hybrid DFT (HSE06) gives CuAu-ordered AgInS2 a calculated Eg (direct) of 1.31 eV and a calculated Eg (with SOC) of 1.29 eV. In experiments on AgInS2 (chalcopyrite, I-42d), the band gap is 1.9 eV (direct, at unspecified low temperature, electroreflectance) and the band gap is 1.87 eV (300 K).
r²SCAN+rVV10 gives LuCrB4 (Pbam) a magnetic moment per atom of 0.0 μ_B/atom.
hybrid DFT (HSE06) predicts that Zn2SiS4 (I-4) has a calculated E_gap of 3.9 eV.
DFT (r2SCAN) gives the (021) surface of La3Ni3Al (Cmcm) (no spin) a γ_surf of 0.9 J m⁻².
r²SCAN+rVV10 predicts that AgSn2Sb3 (Cc) has a shear elastic modulus of 18 GPa and a tensile modulus of 48 GPa.
DFT (r2SCAN) predicts that Ti12Ga8N3F (R32) (ISPIN = 1) has a cell volume per atom of 13 Å^3/atom.
DFT (r2SCAN) predicts that high-temperature Ba3Y(BO3)3 has a calculated E_gap of 5.4 eV.
G0W0@r²SCAN predicts that Pr3NbO4I6 (P63/m) (remark: 4f levels left out) has a calculated fundamental band gap from G₀W₀ of 2.90 eV.
DFT (r2SCAN) gives β-AgAlO2 a cell volume per atom of 13 Å^3/atom. Experimentally, it has a volume of 12.73 Å³/atom (diffraction).
derived from HSE06, and from the study of doping limits (r²SCAN, against HSE06's band edges) predicts that Ti3SnO8 (P2) has an energy span from the hole-doping limit to the electron-doping limit of 2.17 eV.
r²SCAN+U predicts that Sr16CoSc7W8O48 (P1) has a maximum on-site magnetic moment of 2.58 Bohr magnetons and a spontaneous magnetization of 0.02 T.
DFT (r2SCAN) gives ZnGa10O16 (R3m) a bulk modulus B0 of 190 GPa.
DFT (r2SCAN) gives Pd8Ag (I4/mmm) a shear elastic modulus of 52 GPa and a tensile modulus of 140 GPa.
RPBE predicts that a (100)-oriented CaHg3Te4 surface (P-43m) (remark: relaxed again to a volume 10% larger than its try's) has an Ead of H using RPBE of 1.12 eV.
DFT (r2SCAN) gives the (001) surface of HfZr4N5 (I4/m) a γ_surf of 1.6 J m⁻².
DFT (r2SCAN) predicts that a (311)-oriented cubic Laves phase HfFe2 surface (remark: on (311), with the saddle 0.59 eV below the gas) has a r2SCAN activation energy for NH3 dissociation from the gas phase of 0.00 eV.
DFT (r2SCAN) gives ZrMn2 (P63/mmc) a calculated E_gap of 0.0 eV.
DFT (r2SCAN) predicts that PdAl8Si7O28 (P1) has a bulk modulus B0 of 130 GPa.
DFT (r2SCAN) predicts that SrAlAs (Pnma) has a magnetic moment per atom of 0.0 μ_B/atom.
DFT (r2SCAN) predicts that a (100)-oriented AgAsS surface (Pnma) (remark: on (100), N next to Ag, H to S) has a NH3 dissociation barrier relative to the adsorbed molecule at the r2SCAN level of 2.41 eV, a r2SCAN activation energy for NH3 dissociation from the gas phase of 1.77 eV, a NH3 dissociated-state energy with the fragments next to each other (r2SCAN meta-GGA) of 1.01 eV and an ETS for NH3 dissociation in r2SCAN of 1.774 eV.
G0W0@r²SCAN gives Sr2MgWO6 (P21/c) a calculated fundamental band gap from G₀W₀ of 5.11 eV. Measurements on Sr2MgWO6 (phase not stated) find an optical gap of 3.6 eV (absorption onset, approximate).
DFT (r2SCAN) predicts that a (0001)-oriented PtAs surface (P-3m1) has a γ_surf of 0.5 J m⁻².
DD-r²SCANH with spin-orbit coupling gives LiGaCl4 (P21/c) a DD-r²SCANH Eg(min. direct) − Eg(fundamental) of 0.00 eV.
hybrid DFT (HSE06) predicts that Tl2Cu2SnS4 (Ibam) has a calculated Eg (direct) of 1.54 eV.